We ran r2SCAN+rVV10 on zinc chloride (P3$_1$21) and found that its calculated band gap E$_g$ is 4.58 eV. When rhombohedral antimony triiodide (R$\bar{3}$) is calculated with DFT-r2SCAN, the clamped-ion dielectric permittivity ε(∞) is 6.72. When SbI3 (R-3) is measured, the electronic permittivity is 4.4 (along c). We ran DFT-PBEsol on beta-MgPd3 (Pm-3m) and found that its ω$_{ln}$ is 13.1 meV and its λ × mean-squared phonon energy is 67 meV². When CsGaI4 (I222) is calculated with DD-r2SCANH with spin-orbit coupling, the calculated band gap E$_g$ is 4.53 eV. When HgS$_2$Tl$_2$ (Pbca) is calculated with DFT-r2SCAN, the formation energy from the elements is -0.35 eV per atom. When As$_2$Cd$_4$CsI$_3$ (P$\bar{4}$m2) is calculated with DFT-r2SCAN, the formation energy from the elements is -0.66 eV per atom. We ran DFT-r2SCAN on AgNaPd (Imma) and found that its formation energy from the elements is -0.16 eV per atom. We ran an independent-particle absorption spectrum (r2SCAN, shifted to HSE06's gap) on tritin tetroxide (P2$_1$/c) and found that its optical birefringence at 589 nm is 0.133, its 589 nm refractive index is 2.42 and its calculated absorption onset relative to the band gap is 0.38 eV. When GaITe (P2$_1$/c) is calculated with r2SCAN+D4, the smallest separation ΔE$_{min}$ to the next band for near-edge hole states is 0.00 eV, the m$_h$* along the lightest direction is 1.25 mₑ, the m$_h$* along the heaviest direction is 2.04 mₑ, the VB1–VB2 splitting at the VBM is 0.03 eV and the average in-plane m$_e$* is 0.69 mₑ. We ran r2SCAN+rVV10 on Cl$_3$H$_{20}$N$_3$Si$_4$ (P2) and found that its cell volume per atom is 11.0 Å3/atom. We ran DFT-r2SCAN on AsKMg (P4/nmm) and found that its formation energy from the elements is -0.85 eV per atom. We ran r2SCAN+rVV10 on Ca2NI (R-3m) and found that its m*$_{DOS}$,e is 1.396 mₑ, its minimum directional electron effective mass is 0.54 mₑ, its electron effective mass in the heaviest direction is 0.643 mₑ, its vertical energy gap from the conduction band edge to the next band up is 0.91 eV, its valence-band DOS effective mass is 5.152 mₑ and its m$_h$* along the lightest direction is 3.221 mₑ. We ran DFT-HSE06 on Br$_2$H$_2$Th (P6$_3$mc) and found that its calculated band gap E$_g$ is 3.68 eV. We ran DFT-PBEsol on K3BaMgSi (P4/nmm) and found that its volumetric mass density is 1.74 g/cc and its total density of states (TDOS) at E$_F$ is 0.55 per eV per atom. We ran DFT-r2SCAN on LaRu$_4$Sb$_{12}$ (Im$\bar{3}$) and found that its calculated band gap E$_g$ is 0.00 eV. In experiments on LaRu4Sb12 (Im-3), the band gap is 0 eV (filled skutterudite, a metal, no gap). We ran optB86b-vdW on BrCl$_2$InRb$_2$ (P4/nmm) and found that its volumetric mass density is 3.41 g/cc and its energy relative to the most stable decomposition products is 18 meV atom⁻¹. We ran DFT-r2SCAN on BaGa$_2$H$_2$P (Cm) and found that its magnetization M is 0.00 μ_B/atom. When SmPdSn (Pnma) is calculated with DFT-r2SCAN (remark: 4f moments left out), the magnetization M is 0.00 μ_B/atom. We ran r2SCAN+rVV10 on CsAuO (Cmcm) and found that its cell volume per atom is 29.1 Å3/atom. In the lab, CsAuO (I4/mmm) shows a volume of 26.54 Å³/atom (diffraction). When CuScS2 (P3m1) is calculated with DFT-r2SCAN, the hydrostatic charge constant (d$_h$) is 1.4 pC/N, the minimum principal piezoelectric strain coefficient for a field along the polar axis is 0.1 pC/N, the largest shear piezoelectric strain constant is 9.1 pC/N and the k²_max (thickness-shear mode) is 1.9 %. We ran r2SCAN, of the electrons alone, at long wavelengths on N$_3$PTi (Amm2) and found that its optical refractive index is 2.594 and its birefringence is 0.488. We ran r2SCAN+rVV10 on F$_2$HP (P2$_1$/m) and found that its formation energy from the elements is -1.54 eV per atom. We ran DFT-r2SCAN on cubic boron arsenide and found that its shear elastic modulus is 137 GPa and its Young modulus is 310 GPa. Experimentally, it has a shear modulus of 128 GPa (zinc blende, single crystal, from measured elastic constants) and a Young's modulus of 388 GPa (cubic, single crystal). We ran DFT-HSE06 on BBaGaO$_4$ (P3) and found that its calculated band gap E$_g$ is 5.00 eV. We ran r2SCAN+rVV10 on NaMgN (P4/nmm) and found that its calculated Kane energy parameter of the lowest vertical band-to-band transition is 4.91 eV and its calculated absorption onset relative to the band gap is 0.07 eV. When CsCl-type OsTi is calculated with linear response in r2SCAN, the electron-phonon coupling constant λ (r2SCAN) is 0.08. We ran r2SCAN, from the optical spectrum on BaMg$_2$Tl$_2$ (I4/mmm) and found that its Drude plasma energy ħω_p is 4.41 eV. When Ag$_2$CaO$_4$ (I4$_1$/a) is calculated with DFT-HSE06, the cell volume per atom is 12.7 Å3/atom. We ran DFT-r2SCAN on SrPt2Zn3 (P6/mmm) and found that its formation energy from the elements is -0.67 eV per atom. When Br$_2$ClK (P2/m) is calculated with r2SCAN+rVV10, the volumetric mass density is 2.80 g/cc and the crystal binding energy relative to isolated atoms is 2.42 eV per atom. We ran evGW0 from r2SCAN on Na2TiO3 (C2/m) and found that its lowest direct quasiparticle bandgap at the evGW₀ level is 6.18 eV. When TcSO6F (P21/c) is calculated with r2SCAN+rVV10 with independent particles and HSE06's gap, where absorption reaches 1 per μm (remark: by direct transitions alone, 0.05 eV above the indirect gap), the photon energy at which the absorption coefficient reaches 1 μm⁻¹ is 4.43 eV.